Crystal  Space group  Case  Method  Mean atomic volume [Å³/atom]  measured
BaPdZn2  R-3m  +2.4% biaxial strain in the (0001) plane  HSE12s+SOC  25.8  -
chalcopyrite Ga0.5Al0.5As  I-42d  -  mBEEF  22.9  -
trigonal Li3S3Sc2Te3Y  P31m  -  MS2  24.6  -
CuAlS2  P3m1  -  HSE06  18.9  CuAlS2 (I-42d): volume = 18.57 Å³/atom (diffraction)